{"formula": "C6H5N3O3", "sg": "P21/c", "xc": "r2SCAN+rVV10 shifted to the HSE06 gap", "refractive index extrapolated to infinite wavelength": 1.74, "ε_∞": 3.01, "index of refraction n for 589 nm light": 1.78, "double refraction at long wavelengths": 0.425, "birefringence Δn at 589 nm": 0.462, "constringence": 25}
{"formula": "CuAmF6", "sg": "Fm-3m", "xc": "r2SCAN shifted to the HSE06 gap", "refractive index extrapolated to infinite wavelength": 1.92, "ε_∞": 3.68, "index of refraction n for 589 nm light": 2.43, "threshold energy for direct absorption of 1 per micrometer [eV]": 2.43, "calculated excess of the optical onset over the energy gap [eV]": 0.01, "threshold energy for direct absorption of 10 per micrometer [eV]": 2.47}
{"formula": "BaGaF5", "sg": "C2/c", "xc": "r2SCAN shifted to the HSE06 gap", "refractive index extrapolated to infinite wavelength": 1.45, "ε_∞": 2.09, "index of refraction n for 589 nm light": 1.45, "double refraction at long wavelengths": 0.003, "birefringence Δn at 589 nm": 0.003, "constringence": 95}
{"formula": "BKO6Si2", "sg": "P212121", "xc": "r2SCAN shifted to the HSE06 gap", "refractive index extrapolated to infinite wavelength": 1.55, "ε_∞": 2.41, "index of refraction n for 589 nm light": 1.56, "double refraction at long wavelengths": 0.001, "birefringence Δn at 589 nm": 0.001, "constringence": 92, "observed": "refractive index = 1.563 (at 589 nm, middle principal value, immersion)"}
{"formula": "C12H10Cl2HgN4O2", "sg": "P2/c", "xc": "r2SCAN+rVV10 shifted to the HSE06 gap", "refractive index extrapolated to infinite wavelength": 1.84, "ε_∞": 3.38, "index of refraction n for 589 nm light": 1.89, "double refraction at long wavelengths": 0.349, "birefringence Δn at 589 nm": 0.406, "constringence": 19}
{"formula": "AgIn5Te8", "sg": "P-42m", "xc": "r2SCAN+rVV10 shifted to the HSE06 gap", "refractive index extrapolated to infinite wavelength": 3.02, "ε_∞": 9.13, "index of refraction n for 589 nm light": 3.50, "double refraction at long wavelengths": 0.048, "birefringence Δn at 589 nm": 0.300, "threshold energy for direct absorption of 1 per micrometer [eV]": 1.19}
{"formula": "CdS4SiTl2", "sg": "I-42m", "xc": "r2SCAN+rVV10 shifted to the HSE06 gap", "refractive index extrapolated to infinite wavelength": 2.64, "ε_∞": 6.98, "index of refraction n for 589 nm light": 2.91, "double refraction at long wavelengths": 0.156, "birefringence Δn at 589 nm": 0.190, "threshold energy for direct absorption of 1 per micrometer [eV]": 2.47}
{"formula": "ZnAl2Te2Se2", "sg": "C2", "xc": "r2SCAN+rVV10 shifted to the HSE06 gap", "refractive index extrapolated to infinite wavelength": 2.57, "ε_∞": 6.58, "index of refraction n for 589 nm light": 2.76, "double refraction at long wavelengths": 0.028, "birefringence Δn at 589 nm": 0.034, "threshold energy for direct absorption of 1 per micrometer [eV]": 2.76}